Calculated properties

Experiment gives CsCu5S3 (Pmma) a band gap of 1.41 eV (UV-vis diffuse reflectance). With DD-r2SCANH with spin-orbit coupling, we obtain for orthorhombic CsCu5S3 (Pmma) a calculated E_gap of 1.30 eV. With HSE06, we obtain for tetragonal CdMgP4Si2 (I-4) a calculated E_gap of 2.12 eV. With evGW0, we obtain for tetragonal Ba4In2Se5Te2 (P4/mbm) a calculated E_gap of 3.29 eV. With HSE06, we obtain for orthorhombic CaLiN (Pnma) a calculated E_gap of 2.44 eV. With r2SCAN, we obtain for rhombohedral AsInO3 (R3m) a calculated E_gap of 3.40 eV. With HSE06, we obtain for hexagonal AsP2Sr3 (P-62m) a calculated E_gap of 1.06 eV. With HSE06, we obtain for orthorhombic Ba4OP2 (Cmce) a calculated E_gap of 1.59 eV. With HSE06, we obtain for rhombohedral barium fluorogermanate (R-3m) a calculated E_gap of 8.56 eV.